Calculated properties

Rh2In3 (P-3m1), at a pressure of 8 GPa
functional: DFT-HSE06
lowest ω_opt(Γ) (< 0 if imaginary): 115.7 cm^-1

CoPdAu2In (P3m1)
functional: DFT-HSE06
remark: not the ground state
average volume per atom: 18.5 A^3/atom

BaAuZn2 (R-3m)
functional: PET-OMAD-S (machine-learned potential)
remark: without LO-TO splitting
ω_max(Γ): 165 cm^-1

TaGeAs (I4mm)
functional: RPA@r²SCAN
ΔHf: -0.27 eV atom⁻¹

MgCd2S2Se (Imm2), at a pressure of 2 GPa
functional: DFT-HSE06
calculated E_gap: 2.50 eV

La3Zn2 (I4/mmm)
functional: optB88-vdW
remark: doubtful: it includes the strain energy of another functional's geometry
ΔHf: -0.28 eV atom⁻¹

Zr4IrGa (I422)
functional: r²SCAN+SOC
density of states within about 0.2 eV of the Fermi energy: 0.872 states/eV per atom

TaZrC2 (P-6)
functional: SCAN
average volume per atom: 13.4 A^3/atom

SrLaAuSTe2 (Cmcm), -1.6% biaxial strain in the (001) plane
functional: DFT-PBEsol
remark: doubtful
average ε∞: 10.56
n_avg (long-wavelength limit, mean over directions): 3.249

ordered Hf0.5Ti0.5GeO4 (I-4)
functional: DFT (LDA)
calculated E_gap: 2.68 eV

Ti2Ru2C3 (C2/m)
functional: DFT-PBEsol
elastic Debye temperature θD: 556.8 K

MgLa2Y (P4mm), -1.6% biaxial strain in the (001) plane
functional: DFT-PBEsol
average volume per atom: 30.4 A^3/atom

ordered AlAs0.2Sb0.8 (Imm2)
functional: DFT-PBEsol
ΔHf: -0.16 eV atom⁻¹

Y2O2Se (yttrium oxyselenide) (P-3m1), uniaxial [11-20] strain of -2%
functional: DFT-r2SCAN
average transverse strain: 0.576 %

AuRh3 (P-6m2), at the lattice parameters of IrRh3
functional: DFT-PBEsol
product of resistivity and electron mean free path in the ab plane: 4.811 10⁻¹⁶ Ω m²
ρ0 × λ (∥ c): 5.006 10⁻¹⁶ Ω m²

Y3GeTeSe (C2)
functional: DFT (LDA)
density of states within about 0.4 eV of the Fermi energy: 0.331 states/eV per atom

MnP-type tungsten monophosphide
functional: GAM
average volume per atom: 13.3 A^3/atom
experimental value: volume = 14.39 Å³/atom (diffraction)

YClI2 (C2/m)
functional: r²SCAN+D3(BJ)
CBM effective mass: 1.38 m0

Sn2PtSe6 (P-31m)
functional: DFT-PBEsol
remark: doubtful: it includes the strain energy of another functional's geometry
ΔHf: -0.39 eV atom⁻¹

CuAl (Pm-3m), (001) biaxial strain, ε = +0.8%
functional: DFT-r2SCAN
density of states within about 0.2 eV of the Fermi energy: 0.277 states/eV per atom
mean Fermi velocity ⟨vF⟩: 8.953 10⁵ m/s

Y2C (P63/mmc)
functional: DFT-PBEsol
remark: without LO-TO splitting
ω_max(Γ): 436 cm^-1

Rb2TlPO4 (Imm2)
functional: DFT-r2SCAN
ΔHf: -2.12 eV atom⁻¹

Ba2Cd2Au4ZnCu (C222)
functional: DFT-r2SCAN
remark: doubtful
density of states within about 0.2 eV of the Fermi energy: 0.363 states/eV per atom

In4AlSb4As (Imm2)
functional: MGGAC
calculated minimum direct band gap: 1.126 eV